According to GGA-PBEsol, PdPtBi2O8 (P2/m) has a volume of 12.8 Å³ per atom.

According to r²SCAN, triclinic Hg2AuAg3O8 (No. 2) (+1% uniaxial strain along [100]) has a volume of 13.0 Å³ per atom.

As measured, unstrained C2H2N4O12 (P21/c) has a volume of 11.43 Å³/atom (173 K, diffraction). At the r2SCAN+D3(BJ) level, monoclinic C2H2N4O12 (No. 14) (+1.2% biaxial strain in the (010) plane) shows a volume of 11.4 Å³ per atom.

At the LAK level, tetragonal Sr3AsClBr2 (No. 123) (-0.5% biaxial strain in the (001) plane) shows a volume of 34.3 Å³ per atom.

According to r²SCAN, černýite (SnCdCu2S4) (+1% uniaxial strain along [110]) has a volume of 21.3 Å³ per atom.

At the HSE level, trigonal TiTa2SiC4 (No. 156) (+1% biaxial strain in the (10-10) plane) shows a volume of 12.9 Å³ per atom.

When C6H8N2O2 (P21/c) at ambient pressure is measured, the volume is 9.31 Å³/atom (293 K, diffraction). At the MACE-MPA-0+D3(BJ) (machine-learned potential) level, C6H8N2O2 (P21/c) (at 8 GPa) shows a volume of 7.3 Å³ per atom.

At the r²SCAN level, rhombohedral SnMgN2 (No. 166) shows a volume of 11.2 Å³ per atom.